Computed values

formula; symmetry; observed; functional; volume [Å³/atom]
lead titanate; P4mm; volume 12.63 Å³/atom (diffraction); PBEsol; 12.5